Computed values

According to PBE, cubic LaAlO3 (Pm-3m) has a lowest optical-branch frequency at the BZ center (negative for an imaginary mode) of 134.7 1/cm, a mean high-frequency relative permittivity of 4.812, a static refractive index n(0) averaged over directions of 2.193 and an optical birefringence (extraordinary minus ordinary) of 0.000. Experiment gives LaAlO3 (R-3c) a refractive index of 2 (single crystal, at 611 nm). Experiment gives LaAlO3 (phase not stated) an electronic permittivity of 4.

According to HSE06@PBE, In4Te2SeS (P3m1) (+1.5% biaxial strain in the (0001) plane) has a theoretical bandgap energy of 0.27 eV.

At the PBE level, SrPdO<sub>2</sub> (P4/mmm, No. 123) shows a bulk modulus B of 105 GPa.

At the HSE06@PBE level, KLaZr<sub>2</sub>O<sub>6</sub> (I-42m, No. 121) ((001) in-plane biaxial strain of +1.6%) shows a theoretical bandgap energy of 5.41 eV.

According to GFN1-xTB (tight binding), ordered Si<sub>0.5</sub>Ge<sub>0.5</sub> (P6<sub>3</sub>/mmc, No. 194) has a volume per atom of 18.6 Å3/atom.

At the PBE level, In<sub>2</sub>CO (P3m1, No. 156) shows an a of 3.697 angstrom, a lattice constant c of 5.736 angstrom, a calculated density of 6.302 g/cm³ and a mean nearest-neighbour distance of 2.208 angstrom.

At the r²SCAN+D3(BJ) level, In8TeSSe6 (Cm) shows a hole effective mass m<sub>h</sub>* harmonically averaged over directions of 0.235 m0.

According to PBE, SnSi<sub>2</sub>O<sub>6</sub> (C222, No. 21) (remark: doubtful) has a hole effective mass m<sub>h</sub>* harmonically averaged over directions of 1.984 m0.

At the LDA level, TiFe3Ge8 (C222) shows a ΔH<sub>f</sub> of -0.18 eV atom⁻¹.

At the r2SCAN level, Hf3Zr5N8 (P-6m2) (+0.75% uniaxial strain along [0001]) shows a volume per atom of 11.9 Å3/atom.

At the PBEsol level, a two-dimensional crystal of MoReS<sub>4</sub> (strained -0.8% along both in-plane axes) (remark: doubtful: the average over energy may be far from the value at the Fermi level itself, and can even change the other way) shows a density of states N(E) averaged over approximately E<sub>F</sub> ± 0.2 eV of 0.514 states/eV per atom.

According to LDA, Mn<sub>3</sub>Fe<sub>4</sub>Co (C2/m, No. 12) (under uniaxial strain of +2% in the [100] direction) has a density of states N(E) averaged over approximately E<sub>F</sub> ± 0.2 eV of 1.264 states/eV per atom, a spin polarization near E<sub>F</sub> of 36.76 % and a highest spin moment of any atom of 2.181 μ_B.

At the RPBE level, Cd<sub>4</sub>Mn<sub>2</sub>Se<sub>3</sub>Te<sub>3</sub> (Pm, No. 6) ((001) in-plane biaxial strain of -2.4%) shows a theoretical bandgap energy of 0.18 eV.

At the PBE+D3(BJ) level, WMoS<sub>3</sub>Se (P3m1, No. 156) shows a volume per atom of 17.9 Å3/atom.

At the PBE level, ordered Sn<sub>0.125</sub>Ge<sub>0.875</sub> (Pmm2, No. 25) ((001) in-plane biaxial strain of -1.6%) shows a volume per atom of 24.8 Å3/atom.

At the PBEsol level, ordered Ge<sub>0.5</sub>Si<sub>0.5</sub>O<sub>2</sub> (Cmmm, No. 65) ((001) in-plane biaxial strain of +1.5%) shows a strain energy of 4.665 meV per atom and a mean biaxial stress (tension positive) of 6.049 GPa.

According to AM05, HfSnSi<sub>2</sub>O<sub>8</sub> (Pm, No. 6) has a hole effective mass m<sub>h</sub>* harmonically averaged over directions of 1.722 m0.

At the rigid-ion Morse (force field) level, Cu2O (Pn-3m) shows a volume per atom of 13.0 Å3/atom. Measurements on it find a volume of 12.96 Å³/atom (diffraction).

At the r2SCAN level, Ti<sub>2</sub>MoPtSi<sub>4</sub> (Pm, No. 6) shows a density of states N(E) averaged over approximately E<sub>F</sub> ± 0.2 eV of 0.563 states/eV per atom.

According to MS2, ScInO<sub>3</sub> (R32, No. 155) ((0001) in-plane biaxial strain of +2%) has a hole effective mass m<sub>h</sub>* harmonically averaged over directions of 2.346 m0.

At the r2SCAN level, ordered In<sub>0.75</sub>Ga<sub>0.25</sub>Se (I-42m, No. 121) ([001] axis strained by +1.5%, remaining dimensions unchanged) shows a mean nearest-neighbour distance of 2.693 angstrom, a minimum first-shell coordination distance d<sub>min</sub> of Ga of 2.446 angstrom and a longest Ga bond length in the first coordination shell of 2.446 angstrom.

According to LDA, ordered In<sub>0.5</sub>Al<sub>0.5</sub>Sb (P-4m2, No. 115) (shear strain of +3% between the [001] and [110] directions) has a mean nearest-neighbour distance of 2.687 angstrom, a minimum first-shell coordination distance d<sub>min</sub> of In of 2.772 angstrom and a longest In bond length in the first coordination shell of 2.789 angstrom.

At the LDA level, ordered Sc<sub>0.5</sub>Ga<sub>0.5</sub>N (C2/m, No. 12) (using the ScInN<sub>2</sub> cell parameters) shows a mean nearest-neighbour distance of 2.182 angstrom and a mean Ga-site bond distance (CN = 6) of 2.244 angstrom.

According to PBEsol, CaIrO3-type Ga2O3 (Cmcm) has a ΔH<sub>f</sub> of -1.71 eV atom⁻¹. In experiments on Ga2O3 (C2/m), the formation enthalpy is -1089 kJ/mol (298.15 K).

At the GFN1-xTB (tight binding) level, 14H-silicon carbide shows an electron effective mass m* of 0.62 m0. As measured, SiC (α, wurtzite, P63mc) has an electron mass of 0.6 m_e.

At the PBEsol level, TaNbCN (Pmm2, No. 25) (+2.4% biaxial (010) strain at constant perpendicular cell length) shows a density of states N(E) averaged over approximately E<sub>F</sub> ± 0.2 eV of 0.559 states/eV per atom, a ⟨v<sub>F</sub>⟩ of 3.608 10⁵ m/s, a strain energy of 30.89 meV per atom and a mean biaxial stress (tension positive) of 17.66 GPa.

At the PBE0 level, silver sulfide (Cmcm, No. 63) ((100) in-plane biaxial strain of +1.2%) shows a theoretical lowest direct bandgap of 2.497 eV. As measured, unstrained Ag2S (P21/c) has a band gap of 0.92 eV (powder, diffuse reflectance spectroscopy).

According to r²SCAN+D3(BJ), SnGeSSe3 (P3m1) (-1.6% biaxial strain in the (0001) plane) has a volume per atom of 23.3 Å3/atom.

According to PET-OMat-S (machine-learned potential), ordered Sc<sub>0.75</sub>Al<sub>0.25</sub>N (Pmmm, No. 47) has a volume per atom of 10.8 Å3/atom.

According to SevenNet-0 (machine-learned potential), Mg2HgSn2S5 (I4/mmm) has an elastic stiffness c11 of 95.64 GPa, an elastic stiffness c12 of 48.14 GPa, an elastic stiffness c13 of 34.58 GPa, an elastic stiffness c33 of 90.48 GPa and an elastic stiffness c44 of -14.32 GPa.

At the PET-OMat-S (machine-learned potential) level, Na5Cl3Br2 (Immm) shows a ΔH<sub>f</sub> of -1.84 eV atom⁻¹.

At the HSE06@PBE level, AlGe2TaO6 (Fm-3m) (at 8 GPa) shows a theoretical lowest direct bandgap of 3.142 eV.